Simulation summary

Within DFT (r2SCAN), Zr2Pt2GaAl (P-6m2) is found to have a density of states within about 0.4 eV of the Fermi level of 0.632 states/eV per atom.

BeCd3Te2Se2 (Cmm2) was studied in hybrid DFT (HSE06), where its elastic Debye temperature equals 209.1 K.

Within rMS-RPBEl, a neutral La vacancy (next to 3 As and 3 Te) in La4AsTe3 (R-3m) (32-atom cell, from the pure elements) (remark: doubtful: it includes the strain energy of another functional's geometry) is found to have a formation energy of 2.98 eV.

Within hybrid DFT (HSE06), Nb4Co4SiGe3 (P-43m) is found to have an elastic Debye temperature of 517.6 K.

Neutral V_Ge (site 1 of 4) in Ba3Ir4Ge16 (Fmmm) (46-atom cell) was studied in hybrid DFT (HSE06), where its density of states within about 0.4 eV of the Fermi level equals 0.330 states/eV per atom.

Si_Ga (next to 4 Sb) in InGa3P2Sb2 (P-4m2) (1 in 12) was studied in GAM, where its calculated gap between filled and empty levels equals 0.000 eV.

Within TASK, I substituting for Te (next to 2 Bi, 3 K and 1 Sc) in K2ScBiTe4 (P2/m) (1 in 16) is found to have a calculated widest gap near the Fermi level of 2.279 eV and a calculated gap between filled and empty levels of 0.000 eV.

The (010) surface of TaTe2Br2 (C2/m) (12.5 Å film) was studied in DFT-PBEsol, where its surface energy equals 0.07 J/m2.

Within rVV10, Fe substituting for Bi (site 4 of 4) in Bi8Te3 (C2/m) (1 in 24) is found to have a calculated gap between filled and empty levels of 0.000 eV.

The (001) facet of La5PSb4 (I4/mmm) (15.9 Å film) was studied in DFT (LDA) (remark: doubtful: it includes the strain energy of another functional's geometry), where its surface energy equals 0.64 J/m2.

Within DFT (r2SCAN), neutral V_Ca (next to 3 Ca, 1 In and 12 Rh) in Ca3Rh8In (Cm) (36-atom cell) is found to have a density of states within about 0.4 eV of the Fermi level of 0.962 states/eV per atom.

Within hybrid DFT (HSE06), Hf substituting for Sn in CaSnO3 (R-3) (1 in 8) is found to have a calculated widest gap near the Fermi level of 4.961 eV and a calculated gap between filled and empty levels of 4.961 eV. As measured, undoped CaSnO3 (R-3) has a band gap of 4.4 eV (powder, optical absorption).

Er4Co4BC3 (Fmmm) was studied in hybrid DFT (HSE06), where its net magnetic moment equals 1.48 μB/atom.

Within DFT-PBEsol, the (100) facet of V7Cr (I4/mmm) (8.3 Å film) is found to have a calculated band gap of 0.00 eV.

Within r²SCAN+SOC, the (10-11) facet of Mg2Rh3Ge2 (R-3m) (10.9 Å film) is found to have a work function of 4.18 eV.

I_Te in CdTe (cadmium(II) telluride) (P42/mnm) (1 in 16) was studied in DFT (LDA), where its calculated widest gap near the Fermi level equals 0.556 eV and its calculated gap between filled and empty levels equals 0.000 eV. Measurements on undoped CdTe (F-43m) find a band gap of 1.44 eV (298 K).

AlB2P2As (C2) was studied in B1WC, where its calculated widest gap near the Fermi level equals 1.368 eV and its calculated gap between filled and empty levels equals 1.368 eV.

Within HSE12+SOC, a sheet of HfZrPtSe6 (Cm) (2 layers) is found to have an ionization energy of 5.84 eV.

The (001) facet of ScNbGe (P4/nmm) (14.8 Å film) was studied in DFT (r2SCAN), where its mean distance to the nearest neighbour equals 2.793 Å, its distance between the film's outermost nuclei equals 12.38 Å and its shortest distance between two atoms equals 2.774 Å.

Cl_Te (next to 3 Pd) in HfPdTe4 (P-3m1) (1 in 16) was studied in r²SCAN+rVV10, where its lattice constant a equals 3.966 Å, its lattice constant c equals 12.38 Å, its mean distance from the doped site to its 3 nearest neighbours equals 2.687 Å and its change in volume per atom equals -0.254 %.

Within r²SCAN+rVV10, a neutral Mn vacancy in Zr2MnZn (P4/mmm) (32-atom cell, from the pure elements) is found to have a formation energy of 0.77 eV.

Within v2-sregTM, Nb2Mo2AlC3 (P63/mmc) is found to have a density of states within about 0.4 eV of the Fermi level of 0.467 states/eV per atom.

The (010) facet of MgZn4O5 (Immm) (4.3 Å film) was studied in SevenNet-l3i5 (machine-learned potential), where its surface energy equals 0.60 J/m2.

Within DFT (LDA), the (100) facet of Co3Ni (Pmmn) (11.9 Å film) (remark: doubtful: it includes the strain energy of another functional's geometry) is found to have a surface energy of 2.75 J/m2.

A two-dimensional crystal of Sn3PtS8 (P2/m) (1 layer) was studied in r²SCAN+D3(BJ), where its formation energy equals -0.50 eV/atom.

Within hybrid DFT (HSE06), AuRhGeS4 (Imma) is found to have a formation energy of -0.43 eV/atom.

Within DFT-PBEsol, MnCuFeGe3 (Imma) is found to have a formation energy of -0.08 eV/atom.

Mg3Lu4Co2 (P2/m) was studied in AM05, where its density of states within about 0.4 eV of the Fermi level equals 0.865 states/eV per atom.

Within MS0, neutral Ba_i in K2BaTa3O9 (P-3m1) (30-atom cell, from the pure elements) (remark: doubtful: it includes the strain energy of another functional's geometry) is found to have a formation energy of 5.38 eV.

Within LDA+SOC, neutral Vac_W (site 3 of 3) in VW3Se8 (Pmm2) (24-atom cell) is found to have a density of states within about 0.4 eV of the Fermi level of 0.620 states/eV per atom and a largest spin moment on one atom of 0.003 μB.

Ba2Zn3Ga4Sn (P-4m2) was studied in DFT-PBEsol, where its density of states within about 0.4 eV of the Fermi level equals 0.360 states/eV per atom.

The (100) surface of Ni7In3 (C2/m) (19.5 Å film) was studied in r²SCAN+rVV10, where its density of states within about 0.2 eV of the Fermi level equals 0.932 states/eV per atom.